First-principles data

compound & space group & case & method & cell volume per atom [Å³/atom] & measured \\
\hline
Cu2MoBr6 & R-3 & - & HSE06+D3(BJ) & 24.5 & - \\
MgScIrRh & F-43m & - & HSE06 & 15.6 & - \\
Zr2TaNbGe2 & Immm & -1.5% biaxial strain in the (001) plane & HSE06 & 18.1 & - \\
WMoGe4 & P4/mmm & - & HISS & 14.7 & - \\
ordered Zr0.5Hf0.5N & Pmmn & - & PET-OMAD-S (machine-learned potential) & 11.6 & - \\
Nb3V3Ir2 & R32 & - & LDA & 14.8 & - \\
SrAuAs & P63/mmc & - & PBEsol & 24.1 & - \\
Ag2InBS4 & I-4 & +1% equibiaxial strain in (001) & rMS-RPBEl & 20.8 & - \\
Zr2AsP & R3m & - & r2SCAN & 19.5 & - \\
MgSc2GeN4 & I-42m & - & PET-OMat-S+D3(BJ) (machine-learned potential) & 13.2 & - \\
Sc4Se3SCl4 & Fmm2 & -1% equibiaxial strain in (001) & HSE06+D3(BJ) & 23.0 & - \\
Ti3Mo3RhCu & R3 & - & r²SCAN+SOC & 15.0 & - \\
Bi2GeO5 & Cmc21 & -0.75% equibiaxial strain in (100) & r2SCAN & 14.5 & unstrained Bi2GeO5 (Cmc21): volume = 14.46 Å³/atom (diffraction) \\
Sc2ZrN3 & Immm & -1% [010] uniaxial strain & SevenNet-l3i5 (machine-learned potential) & 11.7 & - \\
GeSi3 & P-4m2 & -0.75% biaxial strain in the (001) plane & rSCAN & 20.5 & - \\
CaRhP & I41md & - & r2SCAN & 19.0 & - \\
RuAl3 & Pm-3n & - & SCAN & 14.2 & - \\
KPbIrH6 & F-43m & - & PBEsol & 12.3 & - \\
In4Cu4BiSb3 & P-43m & - & AM05 & 22.0 & - \\
ordered Sc0.5In0.25Al0.25N & R-3m & - & PET-OMAD-S (machine-learned potential) & 10.8 & - \\
Hf2CrIn & P4/mmm & +1.6% uniaxial strain along [100] & OFR2 & 18.6 & - \\
rock-salt YN & Fm-3m & - & TM & 14.6 & volume = 14.65 Å³/atom (diffraction) \\
MnCo2Sn & Fm-3m & -1.5% biaxial strain in the (001) plane & PBEsol & 12.7 & unstrained MnCo2Sn (Fm-3m): volume = 13.57 Å³/atom (diffraction) \\
MgInBi & F-43m & - & PBEsol & 28.7 & - \\